## Ni2AgPb (Fm-3m)
PBEsol+DMFT results
largest lasting magnetic moment of any d shell in the paramagnetic regime: 0.077 μ_B
maximum equal-time d-shell moment: 0.941 μ_B
quasiparticle mass enhancement: 1.435

## vanadium zirconium platinum sulfide VZrPt$_2$S$_8$ (P3m1), at 0.5 GPa
MVS results
density of electronic states g(E) within roughly 0.4 eV on either side of the Fermi level: 0.259 states/eV per atom
spin polarization around the Fermi energy: 73.13 %
largest local magnetic moment (spin contribution): 1.287 μ_B

## Cd$_2$ZnS$_2$Te (P3m1)
PET-OMat-S (machine-learned potential) results
Voigt–Reuss–Hill shear modulus: 16.95 GPa
Young's modulus E in the Hill approximation: 45.33 GPa
elastic modulus C$_{11}$: 67.64 GPa
elastic modulus C$_{12}$: 32.16 GPa
elastic modulus C$_{13}$: 32.68 GPa
elastic modulus C$_{33}$: 90.90 GPa

## Co7Ag (Fm-3m)
MACE-MPA-0 (machine-learned potential) results
Voigt–Reuss–Hill shear modulus: 87.82 GPa
Young's modulus E in the Hill approximation: 226.8 GPa
elastic modulus C$_{11}$: 252.8 GPa
elastic modulus C$_{12}$: 145.4 GPa
elastic modulus C$_{44}$: 122.1 GPa
Poisson's ratio (Hill): 0.291

## Al$_2$SeS (P2$_1$/m), on the lattice of Ga2SeS
MS-PBEl results
theoretical minimum direct band gap: 2.210 eV

## C$_2$H$_2$BClF$_3$N (P$\bar{1}$)
r2SCAN+D3(BJ)-ATM results
V/N: 12.2 A^3/atom
observed: volume = 12.98 Å³/atom (173 K, diffraction)

## intermetallic Sr$_3$Zn (P4/mmm)
r2SCAN results
lattice parameter a: 4.002 Å
c: 10.45 Å
D$_{calc}$: 3.256 g/cm³
mean nearest-neighbour distance: 3.538 Å
minimum first-shell coordination distance d$_{min}$ of Zn: 3.384 Å
maximum first-shell Zn–neighbour separation r$_{max}$: 3.384 Å

## intermetallic Ta$_3$Cr$_5$ (Cmmm), +1.5% uniaxial strain along [010]
r2SCAN results
density of electronic states g(E) within roughly 0.2 eV on either side of the Fermi level: 0.696 states/eV per atom
energy relative to the unstrained structure: 1.615 meV atom⁻¹
tension-positive uniaxial stress: 2.521 GPa

## anhydrous copper nitroprusside (FeCuC$_5$N$_6$O)
PBEsol results
largest local magnetic moment (spin contribution): 0.627 μ_B
median photon energy hν for optical transitions: 6.672 eV

## intermetallic Ta$_2$Ir (I4/mmm)
r2SCAN results
V/N: 16.8 A^3/atom

## Ba4In (I4/m)
PET-OMAD-S (machine-learned potential) results
elastic modulus C$_{44}$: 11.32 GPa
Poisson's ratio (Hill): 0.203
polycrystalline longitudinal sound velocity: 2.108 km s⁻¹
polycrystalline transverse sound velocity: 1.286 km s⁻¹
θ$_D$^el: 115.1 K

## intermetallic AgIn$_4$ (I4$_1$/a)
PET-OMat-S (machine-learned potential) results
lowest zone-centre optic mode frequency (negative when imaginary): 34.53 cm^-1

## Y2Ni3AlGe4 (P-4m2)
vdW-DF-cx results
remark: doubtful: it includes the strain energy of another functional's geometry
E$_{form}$: -0.69 eV/atom

## silver copper hafnium selenide AgCu$_2$HfSe$_4$ (I$\bar{4}$2m)
SevenNet-l3i5 (machine-learned potential) results
bulk modulus K: 55 GPa

## NaNCO (R3m)
OFR2 results
V/N: 13.6 A^3/atom
observed: volume = 13.93 Å³/atom (diffraction)

## Al$_7$P$_6$Sb (Cm)
PET-OMAD-S (machine-learned potential) results
bulk modulus K: 77 GPa

## YPO$_4$ (P6$_2$22)
HSE06 results
E$_{form}$: -3.07 eV/atom

## intermetallic MnPt$_2$Al (Cmmm)
LDA (VWN) results
remark: not the ground state
density of electronic states g(E) within roughly 0.2 eV on either side of the Fermi level: 0.501 states/eV per atom
mean Fermi speed: 4.027 10⁵ m/s
spin polarization around the Fermi energy: -22.46 %
largest local magnetic moment (spin contribution): 3.506 μ_B

## intermetallic NbPt$_7$ (Fm$\bar{3}$m)
AM05 results
density of electronic states g(E) within roughly 0.2 eV on either side of the Fermi level: 0.995 states/eV per atom

## scandium nickel chromium oxide ScNiCr$_2$O$_6$ (R3), -1.2% uniaxial strain along [11-20]
MACE-MPA-0 (machine-learned potential) results
energy relative to the unstrained structure: 1.049 meV atom⁻¹
tension-positive uniaxial stress: -2.651 GPa

## cesium sodium lithium bromide Cs$_2$NaLi$_2$Br$_5$ (P1), -3% uniaxial strain along [100]
GW (G0W0 from r2SCAN) results
theoretical band-gap energy: 6.85 eV

## yttrium iron carbide Y$_2$FeC (Immm), no spin
r2SCAN-L results
V/N: 20.6 A^3/atom

## Sn$_3$V$_3$C$_4$Ge$_2$ (Pmm2)
SevenNet-0 (machine-learned potential) results
lowest zone-centre optic mode frequency (negative when imaginary): -45.28 cm^-1

## intermetallic WNb$_2$Mo$_4$ (R3m)
PET-OMAD-S (machine-learned potential) results
V/N: 16.4 A^3/atom